{"compound": "orthorhombic Mn₃SnN", "space_group": "#63", "method": "SevenNet-l3i5 (machine-learned potential)", "average volume per atom [Å3/atom]": 12.3}
{"compound": "orthorhombic Ti₂CoIrGe₂", "space_group": "#26", "method": "HSE06", "average volume per atom [Å3/atom]": 14.3}
{"compound": "GeSb2Te4", "space_group": "C2/m", "method": "r²SCAN+rVV10", "average volume per atom [Å3/atom]": 31.1}
{"compound": "AcOBr", "space_group": "P4/nmm", "method": "PBEsol", "average volume per atom [Å3/atom]": 22.5, "measured": "volume 22.62 Å³/atom (diffraction)"}